r2SCAN gives the (112̄0) face of SrIrGaO₆ (strontium iridium gallium oxide) (P312) (10.3 Å slab) (remark: doubtful: the gap is so narrow that the bands may be crossed or inverted) a computed smallest direct gap of 0.145 eV.

HISS predicts that the (010) face of RbBi₂Br₇ (rubidium bismuth bromide) (P1̄) (9.1 Å slab) has a computed smallest direct gap of 4.096 eV.

HSE12 gives the (001) face of LiInSi₂O₆ (C2/c) (10.1 Å slab) a computed smallest direct gap of 3.901 eV.

r2SCAN+D3(BJ) gives a free-standing 2D crystal of HfS₂Cl₂ (C2/m) (2 monolayers) a computed smallest direct gap of 2.100 eV.

HISS gives the (001) face of RbSnCl₃ (rubidium tin trichloride) (P2₁/m) (7.8 Å slab) a computed smallest direct gap of 5.123 eV.

HSE06 predicts that CuIn₂AsSe₂ (I4̄m2) has a computed smallest direct gap of 0.480 eV.

PBEsol gives the (010) face of Sr₂SnO₂S₂ (C2/m) (5.7 Å slab) a computed smallest direct gap of 1.512 eV.

HISS predicts that the (110) surface of KCuH2 (C2/m) (4.2 Å film) has a computed smallest direct gap of 3.266 eV.

HSEsol+SOC gives the (100) face of BiSO (I4/mmm) (7.8 Å slab) a computed smallest direct gap of 1.450 eV.

r2SCAN predicts that the (100) surface of RbNa2H3 (Immm) (7.6 Å film) has a computed smallest direct gap of 3.447 eV.

HISS gives the (110) face of AgAsO₃ (C2/m) (8.2 Å slab) a computed smallest direct gap of 3.942 eV.

HISS gives a free-standing 2D crystal of In₂Ga₂Se₃Te (Pm) (3 monolayers) a computed smallest direct gap of 1.668 eV.

LDA gives the (110) surface of CdZnS2 (I-42d) (7.9 Å film) a computed smallest direct gap of 1.833 eV.

PBEsol predicts that a (112̄0)-oriented film of Ca₂AgAuAs₂ (calcium silver gold arsenide) (ca. 9 Å thick, outermost silver exchanged for lithium) has a computed smallest direct gap of 0.518 eV.

HISS predicts that the (112̄0) face of SrAuAs (strontium gold arsenide) (P6₃/mmc) (11.1 Å slab) has a computed smallest direct gap of 0.313 eV.

SOGGA gives the (11-20) surface of In2Ga3AsSb4 (R3m) (4.4 Å film) a computed smallest direct gap of 1.347 eV.

HSE06 predicts that KLiZnO2 (C2/m) has a computed smallest direct gap of 3.898 eV.

HSE06 gives RbNbAsO₅Cl (P4/nmm) a computed smallest direct gap of 4.975 eV.

HSE06 predicts that the (100) face of AgCuAl₂Te₄ (silver copper aluminum telluride) (I4̄2m) (6.1 Å slab) has a computed smallest direct gap of 1.480 eV.

HSE12 predicts that RbCaCl₃ (rubidium calcium chloride) (P4/mbm) has a computed smallest direct gap of 7.068 eV.

HSE06 gives the (101) face of Ag₂HgBr₄ (silver tetrabromomercurate) (I4̄2m) (5.4 Å slab) a computed smallest direct gap of 3.173 eV.

HSE06+D3 gives GaAlS₃ (gallium aluminum sulfide) (Cmc2₁) a computed smallest direct gap of 3.765 eV and a hole mass (harmonic mean over directions) of 1.308 m_e.

HSE06 predicts that the (010) face of Ga₃Al₂NP₄ (Cm) (7.5 Å slab) has a computed smallest direct gap of 2.377 eV.

HSE06 gives MgCd₅Te₆ (magnesium cadmium telluride) (Cm) a computed smallest direct gap of 1.772 eV.

HSE06+D3 gives a free-standing 2D crystal of NbSe₂Br₂ (C2/m) (2 monolayers) a computed smallest direct gap of 2.053 eV.

HSE12s predicts that the (010) face of Pb₃S₂Se (P2₁/m) (8.4 Å slab) has a computed smallest direct gap of 2.013 eV.

HISS gives ordered In₀.₈Al₀.₂Sb (I4̄m2) a computed smallest direct gap of 0.969 eV.

HSE06 predicts that the (010) face of wolframite-type magnesium molybdate (11.4 Å slab) has a computed smallest direct gap of 4.323 eV. Measurements on MgMoO4 (C2/m) find an optical gap of 4.97 eV (the energy at which the edge's Urbach tails converge, from 100 to 500 K, by optical absorption, on a single crystal).

HSE12 gives the (010) face of Ba₂GeNAs (P2₁/m) (8.4 Å slab) a computed smallest direct gap of 1.075 eV.

PBEsol predicts that the (100) surface of SnHg3S4 (I-42m) (6.0 Å film) has a computed smallest direct gap of 1.700 eV.

r2SCAN gives the (001) face of PbTe₂ (lead telluride) (Pnnm) (4.7 Å slab) a computed smallest direct gap of 1.264 eV.

LDA predicts that the (112̄0) face of YZnAsO (R3̄m) (9.8 Å slab) has a computed smallest direct gap of 1.053 eV. Experimentally, bulk YZnAsO (P4/nmm) has a band gap of 1.9 eV (optical).